{"compound": "monoclinic HfNi", "space_group": "P2_1/m, No. 11", "method": "AM05", "atomic volume [Å³/atom]": 15.6}
{"compound": "rhombohedral InAuSb", "space_group": "R-3m, No. 166", "method": "PBEsol", "atomic volume [Å³/atom]": 24.5}
{"compound": "B3 AlP", "system": "(110) biaxial strain, ε = -1%", "method": "WC", "atomic volume [Å³/atom]": 20.2}
{"compound": "Al6P3AsSb2", "space_group": "P3m1", "method": "PBEsol", "atomic volume [Å³/atom]": 23.6}
{"compound": "L10 FeNi", "space_group": "P4/mmm, No. 123", "method": "EAM (force field)", "atomic volume [Å³/atom]": 10.3, "measured": "volume 11.49 Å³/atom (diffraction)"}
{"compound": "rhombohedral ZnHg2MgSe4", "space_group": "R3m, No. 160", "system": "[0001] axis strained uniaxially by +0.8%", "method": "rVV10", "atomic volume [Å³/atom]": 28.4}
{"compound": "orthorhombic CN", "space_group": "Pnnm, No. 58", "system": "(010) biaxial strain, ε = -1.5%", "method": "mBEEF", "atomic volume [Å³/atom]": 6.0}
{"compound": "orthorhombic Cu3Ag", "space_group": "Cmmm, No. 65", "method": "r2SCAN", "atomic volume [Å³/atom]": 13.0}
{"compound": "monoclinic SnZnIn2N4", "space_group": "Pm, No. 6", "method": "MACE-MPA-0 (machine-learned potential)", "atomic volume [Å³/atom]": 15.1}
{"compound": "tetragonal Au2PtMg3", "space_group": "P4/mmm, No. 123", "method": "MS-PBEl", "atomic volume [Å³/atom]": 16.8}
{"compound": "Mg3ZnIn2", "space_group": "P4/mmm", "method": "PBEsol", "atomic volume [Å³/atom]": 20.8}
{"compound": "AlN", "space_group": "P42/mnm", "system": "-1.5% uniaxial strain along [110]", "method": "PET-MAD-S 1.6 (machine-learned potential)", "atomic volume [Å³/atom]": 10.7, "measured": "unstrained AlN (P63mc): volume 10.43 Å³/atom (diffraction)"}